When 2H-WSe2 [P63/mmc] is calculated with PET-OMat-S+D3(BJ) (machine-learned potential), the shear modulus (Hill average) is 36.82 GPa, the Young's modulus (Hill average) is 90.75 GPa, the elastic constant C11 is 189.6 GPa, the elastic constant C12 is 42.73 GPa, the elastic constant C13 is 17.70 GPa and the elastic constant C33 is 59.38 GPa. Experimentally, WSe2 (2H, P63/mmc) has a C33 of 52.1 GPa (few layers, 300 K, Raman spectroscopy with linear chain analysis). Experimentally, WSe2 (P63/mmc) has a Young's modulus of 258.6 GPa (monolayer).

We ran PET-OMat-S+D3(BJ) (machine-learned potential) on ordered In₀.₅Ga₀.₅S₀.₂₅Se₀.₇₅ [P3m1, No. 156] and found that its shear modulus (Hill average) is 16.02 GPa, its Young's modulus (Hill average) is 40.61 GPa, its elastic constant C11 is 74.19 GPa, its elastic constant C12 is 22.14 GPa, its elastic constant C13 is 10.13 GPa and its elastic constant C33 is 42.21 GPa.

When Mo₄WTa [Cmmm, No. 65] (superlattice period 1 + 1) is calculated with EAM (force field), the shear modulus (Hill average) is 117.0 GPa, the Young's modulus (Hill average) is 305.6 GPa, the Poisson's ratio (Hill average) is 0.306, the longitudinal speed of sound in a polycrystal is 5.684 km/s, the transverse speed of sound in a polycrystal is 3.008 km/s and the elastic Debye temperature is 397.1 K.

When ordered Cd₀.₂₅Zn₀.₇₅Se₀.₅Te₀.₅ [P3m1, No. 156] is calculated with Stillinger-Weber (force field), the shear modulus (Hill average) is 28.12 GPa, the Young's modulus (Hill average) is 73.81 GPa, the elastic constant C11 is 105.0 GPa, the elastic constant C12 is 50.27 GPa, the elastic constant C13 is 42.79 GPa and the elastic constant C33 is 108.7 GPa.

When Ti2SiGe [Pmmm] is calculated with PET-MAD-S 1.6 (machine-learned potential), the shear modulus (Hill average) is 32.94 GPa and the Young's modulus (Hill average) is 90.83 GPa.

When Cu₃NiIr₂Co₂ [P2, No. 3] (superlattice period 1 + 1) is calculated with MACE-MPA-0 (machine-learned potential), the shear modulus (Hill average) is 81.38 GPa, the Young's modulus (Hill average) is 214.4 GPa, the highest zone-centre vibration of the computed cell is 236.7 cm⁻¹, the Poisson's ratio (Hill average) is 0.317, the longitudinal speed of sound in a polycrystal is 4.917 km/s and the transverse speed of sound in a polycrystal is 2.543 km/s.

We ran EAM (force field) on Cu₃PtNiCo [P3m1, No. 156] (superlattice period 1 + 1) and found that its shear modulus (Hill average) is 52.13 GPa, its Young's modulus (Hill average) is 140.0 GPa, its elastic constant C11 is 241.7 GPa, its elastic constant C12 is 117.2 GPa, its elastic constant C13 is 89.25 GPa and its elastic constant C33 is 258.6 GPa.

We ran PET-OMat-S (machine-learned potential) on GeSnSSe [P4/mmm] and found that its shear modulus (Hill average) is 28.82 GPa, its Young's modulus (Hill average) is 74.30 GPa, its elastic constant C11 is 91.49 GPa, its elastic constant C12 is 61.99 GPa, its elastic constant C13 is 18.39 GPa and its elastic constant C33 is 147.8 GPa.

When In2Ga2P2SbAs [Pmm2] (1 + 1 superlattice) is calculated with PBE (remark: doubtful), the shear modulus (Hill average) is 31.04 GPa, the Young's modulus (Hill average) is 78.32 GPa, the Poisson's ratio (Hill average) is 0.262, the Vickers hardness (empirical estimate) is 4.687 GPa, the longitudinal speed of sound in a polycrystal is 4.426 km/s and the transverse speed of sound in a polycrystal is 2.515 km/s.

We ran SevenNet-0 (machine-learned potential) on PtPdCoFeB₄ [Pm, No. 6] (superlattice period 1 + 1) (remark: doubtful: it relaxed to a cell whose proportions differ from the given one's by over 8%) and found that its shear modulus (Hill average) is 39.50 GPa, its Young's modulus (Hill average) is 111.5 GPa and its highest zone-centre vibration of the computed cell is 620.4 cm⁻¹.

When PtPdZr₂Si₄ [Pm, No. 6] (superlattice period 1 + 1) is calculated with PET-OMAD-S (machine-learned potential), the shear modulus (Hill average) is 60.53 GPa, the Young's modulus (Hill average) is 160.8 GPa and the highest zone-centre vibration of the computed cell is 369.6 cm⁻¹.

When ordered InI₀.₅Br₀.₅ [Amm2, No. 38] (superlattice period 1 + 1) is calculated with PET-OMat-S+D3(BJ) (machine-learned potential), the shear modulus (Hill average) is 8.70 GPa, the Young's modulus (Hill average) is 22.49 GPa, the highest zone-centre vibration of the computed cell is 95.53 cm⁻¹, the Poisson's ratio (Hill average) is 0.293, the longitudinal speed of sound in a polycrystal is 2.354 km/s and the transverse speed of sound in a polycrystal is 1.274 km/s.

We ran PBEsol on Al₂AsBi [P4̄m2, No. 115] and found that its shear modulus (Hill average) is 29.84 GPa, its Young's modulus (Hill average) is 75.93 GPa, its elastic constant C11 is 102.5 GPa, its elastic constant C12 is 22.97 GPa, its elastic constant C13 is 41.64 GPa and its elastic constant C33 is 82.73 GPa.

We ran SevenNet-0 (machine-learned potential) on RuTiSrBaO₆ [P4/mmm, No. 123] (superlattice period 2 + 2) and found that its shear modulus (Hill average) is 72.35 GPa, its Young's modulus (Hill average) is 187.3 GPa, its elastic constant C11 is 230.8 GPa, its elastic constant C12 is 112.5 GPa, its elastic constant C13 is 107.7 GPa and its elastic constant C33 is 247.1 GPa.

When CdPb₃Te₂Se₂ [P2₁/m, No. 11] (superlattice period 2 + 2) is calculated with GFN1-xTB (tight binding), the shear modulus (Hill average) is 27.22 GPa, the Young's modulus (Hill average) is 72.51 GPa, the Poisson's ratio (Hill average) is 0.332, the longitudinal speed of sound in a polycrystal is 3.542 km/s, the transverse speed of sound in a polycrystal is 1.777 km/s and the elastic Debye temperature is 196.3 K.

When BaSrZrTiO6 [Pmm2] (2 + 2 superlattice) is calculated with rigid-ion Morse (force field) (remark: doubtful), the shear modulus (Hill average) is 100.6 GPa, the Young's modulus (Hill average) is 252.7 GPa, the Poisson's ratio (Hill average) is 0.256, the longitudinal speed of sound in a polycrystal is 7.388 km/s, the transverse speed of sound in a polycrystal is 4.229 km/s and the elastic Debye temperature is 586.2 K.

When ordered AlSb₀.₂₅As₀.₇₅ [P3m1, No. 156] is calculated with PET-MAD-S 1.6 (machine-learned potential), the shear modulus (Hill average) is 35.42 GPa, the Young's modulus (Hill average) is 89.60 GPa, the elastic constant C11 is 112.8 GPa, the elastic constant C12 is 43.14 GPa, the elastic constant C13 is 30.57 GPa and the elastic constant C33 is 138.1 GPa.

When Au2AgIn [Pmm2] is calculated with PET-MAD-S 1.6 (machine-learned potential), the shear modulus (Hill average) is 15.20 GPa and the Young's modulus (Hill average) is 42.97 GPa.

We ran SevenNet-l3i5 (machine-learned potential) on Cu2ScGaO4 [P-3m1] (1 + 1 superlattice) and found that its shear modulus (Hill average) is 47.21 GPa, its Young's modulus (Hill average) is 127.8 GPa, its highest zone-centre vibration of the computed cell is 729.7 cm⁻¹, its Poisson's ratio (Hill average) is 0.353, its longitudinal speed of sound in a polycrystal is 6.322 km/s and its transverse speed of sound in a polycrystal is 3.010 km/s.

We ran PET-OMat-S (machine-learned potential) on ordered NbMo₁.₅W₁.₅ [R3̄m, No. 166] (superlattice period 1 + 1) and found that its shear modulus (Hill average) is 100.0 GPa, its Young's modulus (Hill average) is 264.6 GPa, its elastic constant C11 is 376.6 GPa, its elastic constant C12 is 178.4 GPa, its elastic constant C13 is 192.7 GPa and its elastic constant C33 is 360.1 GPa.

When NiCuPt₄Fe₂ [Pmma, No. 51] (superlattice period 2 + 2) is calculated with MACE-MPA-0 (machine-learned potential), the shear modulus (Hill average) is 84.14 GPa, the Young's modulus (Hill average) is 223.3 GPa, the Poisson's ratio (Hill average) is 0.327, the longitudinal speed of sound in a polycrystal is 4.645 km/s, the transverse speed of sound in a polycrystal is 2.354 km/s and the elastic Debye temperature is 327.0 K.

We ran PBE on BiAgBa [P6₃/mmc, No. 194] and found that its shear modulus (Hill average) is 20.91 GPa, its Young's modulus (Hill average) is 51.87 GPa, its elastic constant C11 is 76.72 GPa, its elastic constant C12 is 29.09 GPa, its elastic constant C13 is 15.30 GPa and its elastic constant C33 is 43.37 GPa.

We ran PET-OMat-S (machine-learned potential) on MnFeCo2Ni2 [P4mm] (1 + 1 superlattice) and found that its shear modulus (Hill average) is 69.97 GPa, its Young's modulus (Hill average) is 165.8 GPa, its Poisson's ratio (Hill average) is 0.185, its longitudinal speed of sound in a polycrystal is 4.572 km/s, its transverse speed of sound in a polycrystal is 2.843 km/s and its elastic Debye temperature is 418.7 K.

When Pd2SiGe [P21/c] (2 + 2 superlattice) is calculated with PET-OMat-S (machine-learned potential), the shear modulus (Hill average) is 45.20 GPa, the Young's modulus (Hill average) is 121.5 GPa, the Poisson's ratio (Hill average) is 0.344, the longitudinal speed of sound in a polycrystal is 4.811 km/s, the transverse speed of sound in a polycrystal is 2.347 km/s and the elastic Debye temperature is 312.4 K.

When Hf₂SnZrO₈ [Cmmm, No. 65] (superlattice period 1 + 1) is calculated with SevenNet-l3i5 (machine-learned potential), the shear modulus (Hill average) is 88.78 GPa, the Young's modulus (Hill average) is 232.1 GPa, the Poisson's ratio (Hill average) is 0.307, the longitudinal speed of sound in a polycrystal is 6.531 km/s, the transverse speed of sound in a polycrystal is 3.445 km/s and the elastic Debye temperature is 489.5 K.

When CsCl-type FeCr (superlattice period 1 + 1) is calculated with MEAM (force field), the shear modulus (Hill average) is 95.06 GPa, the Young's modulus (Hill average) is 243.0 GPa and the Poisson's ratio (Hill average) is 0.278.

We ran SevenNet-0 (machine-learned potential) on Cs2AgAuO2 [C2/m] (1 + 1 superlattice) and found that its shear modulus (Hill average) is 4.90 GPa, its Young's modulus (Hill average) is 13.32 GPa, its highest zone-centre vibration of the computed cell is 537.5 cm⁻¹, its Poisson's ratio (Hill average) is 0.358, its longitudinal speed of sound in a polycrystal is 2.060 km/s and its transverse speed of sound in a polycrystal is 0.968 km/s.

We ran Stillinger-Weber (force field) on Zn₂Hg₂Cd₂Se₃S₃ [Pm, No. 6] (superlattice period 1 + 1) and found that its shear modulus (Hill average) is 30.02 GPa and its Young's modulus (Hill average) is 78.23 GPa.

When ordered Mo₀.₅W₀.₅GeSi [Aem2, No. 39] (superlattice period 2 + 2) is calculated with MACE-MPA-0 (machine-learned potential), the shear modulus (Hill average) is 146.9 GPa and the Young's modulus (Hill average) is 354.4 GPa.

We ran r2SCAN+rVV10 on α-BeCl2 [Ibam] and found that its shear modulus (Hill average) is 8.66 GPa, its Young's modulus (Hill average) is 21.57 GPa and its Poisson's ratio (Hill average) is 0.244.

When GeNbCSn [P3m1, No. 156] is calculated with PET-MAD-S 1.6 (machine-learned potential) (remark: doubtful: it relaxed to a cell whose proportions differ from the given one's by over 8%), the shear modulus (Hill average) is 22.95 GPa, the Young's modulus (Hill average) is 63.32 GPa, the elastic constant C11 is 99.06 GPa, the elastic constant C12 is 58.44 GPa, the elastic constant C13 is 102.2 GPa and the elastic constant C33 is 208.1 GPa.

When CdZn3SeSTe2 [P3m1] (1 + 1 superlattice) is calculated with LDA (remark: doubtful), the shear modulus (Hill average) is 19.10 GPa, the Young's modulus (Hill average) is 51.68 GPa, the elastic constant C11 is 79.55 GPa, the elastic constant C12 is 51.33 GPa, the elastic constant C13 is 37.39 GPa and the elastic constant C33 is 117.9 GPa.